{"formula": "ReSi", "sg": "P213", "xc": "PBE+D3", "lattice constant a [Å]": 4.755, "experiment": "a = 4.775 Å (diffraction)"}
{"formula": "copper aluminate spinel", "xc": "r2SCANh", "remark": "in its own antiferromagnetic order", "net moment [μB per atom]": 0.00}